* strontium orthostannate (space group Cmce), Br-on-O substitution (4-fold site), 1 in 16: WC calculated widest gap near the Fermi level 1.759 eV, calculated gap between filled and empty levels 0.000 eV; vs measured: undoped Sr2SnO4 (Cmce): optical gap 4.6 eV (roughly, at an unstated temperature, by optical absorption)
* TaReSi (space group P31m), neutral Re-on-Si antisite (6-fold site), 27-atom cell: DFT (r2SCAN) mean outward shift of the defect site's first shell of neighbours 0.134 Å, largest shift of a host atom 0.219 Å
* CaLaPt2Ni6B2 (space group P6/mmm), neutral Ni-on-B antisite, 36-atom cell: r2SCAN+rVV10 (remark: doubtful: the average over energy may be far from the value at the Fermi level itself, and can even change the other way) density of states within about 0.4 eV of the Fermi level 0.623 states/eV per atom
* Nb₅Mo (space group Cmmm), (0 1 0) facet, 6.8 Å film: SG4 surface energy 2.52 J/m²
* Zr₃GaO (space group Cmcm), (1 0 0) facet, 3.5 Å film: DFT-PBEsol surface energy 1.88 J/m²
* BiGaTeO6 (space group P312), Zn substituting for Ga, 1 in 6: r2SCAN-L (remark: doubtful: it includes the strain energy of another functional's geometry) substitution energy 2.61 eV
* ordered Cd₀.₂₅Hg₀.₂₅Zn₀.₅Te (space group Cm), Ga-on-Hg substitution, 1 in 4: r2SCAN+SOC (remark: doubtful: it includes the strain energy of another functional's geometry) substitution energy 0.46 eV
* PtPdSi₂ (space group P2₁/m), neutral vacancy on the Si sublattice (site 2 of 2), 32-atom cell, from the pure elements: DFT (r2SCAN) formation energy 0.62 eV